{"compound": "GaIn2BN4", "space_group": "P3m1, trigonal", "method": "PBE", "computed bandgap energy [eV]": 0.47}
{"compound": "cubic Ag2O", "space_group": "Pn-3m", "system": "-1.6% biaxial strain in the (110) plane", "method": "HSE06", "remark": "doubtful: the step to a band edge, which was taken from another method's bands, may not hold here", "computed bandgap energy [eV]": 1.18, "experiment": "unstrained Ag2O (Pn-3m): band gap 1.2 eV (300 K)"}
{"compound": "Y2InGaO6", "space_group": "P-6m2", "method": "GW (G0W0 from PBE)", "computed bandgap energy [eV]": 3.82}
{"compound": "AlB3N4", "space_group": "Pm, monoclinic", "method": "GFN1-xTB (tight binding)", "computed bandgap energy [eV]": 0.85}
{"compound": "shandite-type Co3InSnS2", "system": "under biaxial strain of +3% in the (11-20) plane, other dimensions fixed", "method": "PBE", "computed bandgap energy [eV]": 0.21}
{"compound": "CdMg5S6", "space_group": "Cmm2", "method": "PBEsol", "computed bandgap energy [eV]": 0.23}
{"compound": "TaNb3N4", "space_group": "Pmm2, orthorhombic", "system": "ε_biax = -3% in the (001) plane", "method": "PBE", "computed bandgap energy [eV]": 0.00}
{"compound": "ZrTiSe2Te2", "space_group": "P2/m, monoclinic", "system": "ε_biax = -1.6% in the (001) plane", "method": "LAK", "computed bandgap energy [eV]": 0.00}
{"compound": "SnZnS2", "space_group": "R-3m, rhombohedral", "method": "HSE06", "computed bandgap energy [eV]": 1.66}
{"compound": "Na6MnCl8", "space_group": "Fm-3m", "system": "+1.5% uniaxial strain along [110]", "method": "PBEsol", "computed bandgap energy [eV]": 2.35}
{"compound": "PtNiGe2", "space_group": "Pmc21", "system": "-2.4% uniaxial strain along [010]", "method": "PBE+SOC", "computed bandgap energy [eV]": 0.00}
{"compound": "InGaO3", "space_group": "Cm", "system": "-1% uniaxial strain along [010]", "method": "HSEsol", "computed bandgap energy [eV]": 2.74, "experiment": "unstrained InGaO3 (β-Ga2O3 type, C2/m): band gap 3.3 eV (approximate)"}
{"compound": "zinc-blende ZnSe", "space_group": "F-43m", "method": "PBE", "computed bandgap energy [eV]": 1.15, "experiment": "band gap 2.82 eV"}
{"compound": "D019 Fe3Sn", "space_group": "P63/mmc", "system": "spins ferromagnetic", "method": "revPBE", "computed bandgap energy [eV]": 0.00}
{"compound": "4Hb-TaSe2", "space_group": "P6_3/mmc, hexagonal", "system": "ε_biax = -2.4% in the (0001) plane", "method": "PBE", "computed bandgap energy [eV]": 0.00, "experiment": "unstrained TaSe2 (phase not stated): band gap 0 eV (a metal, no gap)"}
{"compound": "TaWO4", "space_group": "P-42_1m, tetragonal", "method": "PBEsol", "computed bandgap energy [eV]": 0.00}
{"compound": "B2 MgSc", "system": "+2% [110] uniaxial strain, lateral dimensions fixed", "method": "r2SCAN+rVV10", "computed bandgap energy [eV]": 0.00}
{"compound": "MnPS3", "space_group": "C2/m, monoclinic", "system": "under biaxial strain of +1.6% in the (001) plane, other dimensions fixed", "method": "rev-vdW-DF2", "computed bandgap energy [eV]": 1.02, "experiment": "unstrained MnPS3 (monoclinic, C2/m): optical gap 3.0 eV"}
{"compound": "LaYS3", "space_group": "P3m1, trigonal", "method": "HSE06", "computed bandgap energy [eV]": 2.98, "experiment": "LaYS3 (P21/m): band gap 2.0 eV (at an unstated temperature)"}
{"compound": "AuTlSeTe", "space_group": "P3m1, trigonal", "system": "P = 2 GPa", "method": "HSE03", "computed bandgap energy [eV]": 0.00}
{"compound": "In3Te2S", "space_group": "I4/mmm", "system": "at 1.5 GPa", "method": "LDA", "computed bandgap energy [eV]": 0.00}
{"compound": "PbZnO2", "space_group": "P4mm", "system": "+2.4% uniaxial strain along [110], other dimensions held", "method": "HSE06@PBE", "computed bandgap energy [eV]": 2.91}
{"compound": "In2Ga2SSe3", "space_group": "P3m1, trigonal", "system": "under biaxial strain of -3% in the (0001) plane, other dimensions fixed", "method": "PBE+D3(BJ)", "computed bandgap energy [eV]": 1.01}
{"compound": "TiNbSi4", "space_group": "P2_1/m, monoclinic", "system": "using the TiVSi4 cell parameters", "method": "PBEsol", "computed bandgap energy [eV]": 0.00}